Computed values

α-KLuW by HSE06 => length of lattice vector a 10.715 Å, cell length b 10.288 Å, unit-cell edge length c 7.499 Å, lattice parameter β 131.08 °; vs expt.: a = 10.576, b = 10.214, c = 7.487 Å (single crystal, single-crystal X-ray diffraction, on the paper's own axes)
EuO (europium(II) oxide) (Fm-3m, cubic) by rVV10 => spin contribution to the Eu magnetic moment 6.54 μB; vs expt.: ordered moment 6.9 μB (rock salt, for Eu)
VNaSi2O6 (C2/c, monoclinic) by r²SCAN+U => ΔH_f -2.88 eV/atom
rhombohedral zinc germanate by B3LYP => ΔH_f -1.76 eV/atom